compound  symmetry  system  functional  remark  formation energy from the elements [eV atom⁻¹]  measured
CdSe2Sn2Te  C2, monoclinic  C2 order with 50% unlike pairs  SCAN  doubtful: it includes the strain energy of another functional's geometry  -0.34  -
GeSi2  P3m1  -  DFT (LDA)  -  0.02  -
niobium vanadium nitride (Nb4VN5)  C2/m, monoclinic  -  DFT-PBE  not the ground state  -0.95  -
lead aluminum niobium oxide (Pb2AlNbO6)  P4/mmm, tetragonal  -  DFT-r2SCAN  -  -2.34  -
Bi2Ge2Te5  Cm, monoclinic  -  DFT-r2SCAN  doubtful: it includes the strain energy of another functional's geometry  -0.10  Bi2Ge2Te5 (P-3m1): formation enthalpy -210 kJ/mol (powder, 298 K, EMF of concentration cells)
lead tin iodide (Pb2SnI6)  P-3m1, trigonal  -  DFT (LDA)  -  -1.16  -
AlAs2Ga3N2  Cmm2, orthorhombic  -  MACE-MPA-0 (machine-learned potential)  doubtful: it relaxed to a cell whose proportions differ from the given one's by over 8%  -0.29  -
silver aluminum oxide (AgAlO2)  P4/mmm, tetragonal  -  MACE-MPA-0 (machine-learned potential)  doubtful: it includes the strain energy of another functional's geometry  -1.49  -
intermetallic Li2HgSn  F-43m, cubic  -  DFT-PBEsol  -  -0.39  -
magnesium lanthanum niobium oxide (Mg2LaNbO6)  Fm-3m, cubic  -  DFT-PBEsol  -  -2.12  -
lead tin titanium oxide (Pb3SnTi2O9)  P4mm, tetragonal  -  DFT-PBE  -  -1.97  -
C6GeSi6Sn  R3m, rhombohedral  -  DFT-r2SCAN  doubtful: it includes the strain energy of another functional's geometry  0.11  -